Simulation summary

B11 TiAg [P4/nmm, tetragonal] by TPSS -> volume 17 Å³/atom; vs experiment: TiAg (P4/mmm): volume = 17.17 Å³/atom (diffraction)
LaSc3O6 [P3m1] by PBEsol -> volume 12 Å³/atom
MoWS4 [P-6m2] by LDA -> volume 17 Å³/atom
WMoSe4 [P-6m2], -1% biaxial strain in the (0001) plane by GFN1-xTB (tight binding) (remark: doubtful: it relaxed to a cell whose proportions differ from the given one's by over 8%) -> volume 19 Å³/atom
4H-GeC [P6_3mc, hexagonal], initial symmetry P63mc, configuration 1 by LDA -> volume 12 Å³/atom
FeCoPtNi [Pmmm], +0.75% biaxial strain in the (001) plane by EAM (force field) -> volume 12 Å³/atom
Cu7AuIn4 [P-6m2, hexagonal], pressure: 8 GPa by PBEsol -> volume 15 Å³/atom
ordered In0.2Ga0.8Sb [R3m, rhombohedral] by MACE-MPA-0 (machine-learned potential) -> volume 31 Å³/atom
BaPbZr2O6 [Amm2, orthorhombic], pressure: 3 GPa by r2SCAN -> volume 15 Å³/atom
Cs3AlO3 [P2_1/c, monoclinic] by PET-OMat-S (machine-learned potential) -> volume 25 Å³/atom
γ-Si3N4 [Fd-3m], +1% biaxial strain in the (001) plane by GFN1-xTB (tight binding) -> volume 9 Å³/atom; vs experiment: unstrained Si3N4 (P63/m): volume = 10.39 Å³/atom (200 K, diffraction)
L10 PdNi by PBEsol -> volume 13 Å³/atom
HfZr2VTe8 [P3m1, trigonal] by rev-vdW-DF2 -> volume 28 Å³/atom
GaAl2B2N5 [R3m, rhombohedral], -1.2% strain applied along the [0001] axis by SevenNet-l3i5 (machine-learned potential) -> volume 9 Å³/atom
18R-ZnS [R3m, rhombohedral], -1% strain applied along the [0001] axis by PBEsol -> volume 19 Å³/atom; vs experiment: unstrained ZnS (4-layer polytype, P63mc): volume = 19.81 Å³/atom (diffraction)
NiNbO4 [P2/c, monoclinic] by PBEsol -> volume 10 Å³/atom